Computed values

With DFT (r2SCAN), we obtain for Cu₂ZnO₄ (Fd3̄m) a volume of 10.1 Å^3/atom.

Calculations on the (21-31) surface of C40 VSi2 (P6222) with DFT (r2SCAN) yield a specific surface energy of 2.22 J m⁻².

With DFT (r2SCAN), we obtain for CsSrRhH₆ (F4̄3m) a ΔEf of -0.47 eV/atom.

Calculations on BaAg₄O₃ (I4̄) with DFT (r2SCAN) yield a net spin moment of 0.00 μ_B/atom.

With DFT (r2SCAN), we obtain for the (111) surface of Sr4Be3Si20 (Pm-3n) (another cut) a specific surface energy of 0.99 J m⁻².

With DFT (r2SCAN), we obtain for MnInO₃ (indium manganite) (Cc) a volume of 11.3 Å^3/atom.

Calculations on BiB2Se6 (P-1) with r2SCAN+rVV10 yield a volume of 26.6 Å^3/atom.

Calculations on CuIn3Si2 (P-1) with DFT (r2SCAN) yield a volume of 22.3 Å^3/atom.

With DFT (r2SCAN), we obtain for ZrNiCu₂ (P2₁/c) a mass density of 8.36 g/cm3, a decomposition energy (negative if stable) of 6 meV/atom, an energy of cohesion of 4.80 eV/atom and a DOS(EF) of 0.53 per eV per atom.

With r2SCAN+rVV10, we obtain for CdSnSb2 (P-4m2) a mass density of 5.72 g/cm3, a decomposition energy (negative if stable) of 19 meV/atom, an energy of cohesion of 2.61 eV/atom and a DOS(EF) of 0.06 per eV per atom.

With DFT (r2SCAN), we obtain for CoNiSi₄ (P4/mmm) a bulk modulus B0 of 189 GPa.

With DFT (r2SCAN), we obtain for Mn₅Al₂Si₃ (P4mm) a mass density of 5.12 g/cm3, a decomposition energy (negative if stable) of 93 meV/atom, an energy of cohesion of 3.99 eV/atom and a DOS(EF) of 0.44 per eV per atom.

Calculations on FeNb₁₁O₁₂ (I4/mmm) with DFT (r2SCAN) yield a max. atomic moment of 3.12 Bohr magnetons, a Js of 0.00 T, an absolute spin polarisation at the Fermi level of 0.00 % and a min(E_non-FM) − EFM of -43 meV per magnetic atom.

Calculations on OsSb₂O₇ (P1̄) with r2SCAN+rVV10 yield a net spin moment of 0.00 μ_B/atom.

With r2SCAN+rVV10, we obtain for AlNbMoO7 (P2/c) a net spin moment of 0.00 μ_B/atom.

Calculations on Na₃LiFe₄O₁₂ (R3̄) with DFT (r2SCAN) yield a modulus of rigidity of 47 GPa and a Young's modulus E of 122 GPa.

Calculations on Mn₃Ni₂N (P4₁32) with DFT (r2SCAN) yield a max. atomic moment of 3.15 Bohr magnetons, a Js of 0.86 T, an absolute spin polarisation at the Fermi level of 24 % and a min(E_non-FM) − EFM of -39 meV per magnetic atom.

With DFT (r2SCAN), we obtain for SrBiCdFeO₆ (R3) a band gap of the r2SCAN starting point for G0W0 of 0.50 eV.

With r2SCAN+rVV10, we obtain for V2MoSe6 (P-31m) a net spin moment of 0.00 μ_B/atom.

Calculations on InGe₁₄As (F4̄3m) with DFT (r2SCAN) yield a ΔEf of 0.06 eV/atom.

With r2SCAN+rVV10, we obtain for Fe₂Ga₂Te₅ (C2) a max. atomic moment of 3.31 Bohr magnetons, a Js of 0.00 T and a min(E_non-FM) − EFM of -116 meV per magnetic atom.

Experiment gives KPO3 (Pnma) a volume of 17.11 Å³/atom (diffraction). With r2SCAN0, we obtain for KPO3 (Pbcm) (no spin) a volume of 13.8 Å^3/atom.

Calculations on TlIn₃S₅ (C2/m) with hybrid DFT (HSE06) yield a calculated smallest direct gap of 2.65 eV and a calculated energy gap including spin-orbit interaction of 2.53 eV.

With DFT (r2SCAN), we obtain for GdInO₂ (P3̄m1) a mass density of 7.52 g/cm3, a decomposition energy (negative if stable) of 87 meV/atom, an energy of cohesion of 5.65 eV/atom and a DOS(EF) of 0.11 per eV per atom.